Computed values

| Crystal | Symmetry | System | Theory | Result | lab value |
|---|---|---|---|---|---|
| SnSiO4 | Cc | under +4.5% shear between [001] and [010] | PBEsol | computed minimum vertical band gap 3.175 eV | - |
| C12H6N2O2S2 | P2_1/c | 4 GPa | GW (G0W0@r²SCAN) | computed minimum vertical band gap 2.117 eV | - |
| Mg3Hg2S4Se | I-4m2 | - | HSE06 | computed minimum vertical band gap 2.389 eV | - |
| MgPb2Se3 | Immm | +2% biaxial strain parallel to (001) | DD-r²SCANH | computed minimum vertical band gap 1.723 eV | - |
| BiSb3S3Te3 | Pm | - | HSE06+D3(BJ) | computed minimum vertical band gap 0.628 eV | - |
| Cu2ZnSnS4 | I-42m | - | HSE03 | computed minimum vertical band gap 1.101 eV | - |
| Sr4Hf3O10 | I4/mmm | at 10 GPa | B3LYP | computed minimum vertical band gap 5.896 eV | - |
| Pb5S2SeTe2 | I4mm | at 2 GPa | HSE06 | computed minimum vertical band gap 0.675 eV | - |
| GaAlIn2Se6 | P1 | +2.25% strain along [001], no Poisson relaxation | PBEsol | computed minimum vertical band gap 0.930 eV | - |
| Sn2SeTe | Pmn21 | - | GW (G0W0@HSE06) | computed minimum vertical band gap 1.175 eV | - |
| In3PAs2 | I-4m2 | - | GW (G0W0@r²SCAN) | computed minimum vertical band gap 0.625 eV | In3PAs2 (alloy, F-43m): band gap 0.7 eV (0 K, transmission edge and photoluminescence) |
| stannite-type SnHgCu2Se4 | - | ε_biax = +2% in the (001) plane, all other strains zero | HSE06 | computed minimum vertical band gap 0.207 eV | unstrained SnHgCu2Se4 (stannite, I-42m): band gap 0.17 eV (300 K, direct) |
| AlCuC4N4 | P-43m | - | HSE06 | computed minimum vertical band gap 4.540 eV | - |
| beryllium selenide (BeSe) | P6_3/mmc | 8 GPa | HISS | computed minimum vertical band gap 3.857 eV; harmonic mean of the directional hole effective masses 0.370 m0 | BeSe (zincblende, F-43m) at ambient pressure: smallest direct gap 5.5 eV (direct gap at zone centre) |
| carbon dioxide (CO2) | P4_2/mnm | - | HSE06+D3(BJ) | computed minimum vertical band gap 8.788 eV | - |
| Cu4P3S4 | P-1 | constrained to the Cu4P3Se4 lattice | HSE06 | computed minimum vertical band gap 2.271 eV | - |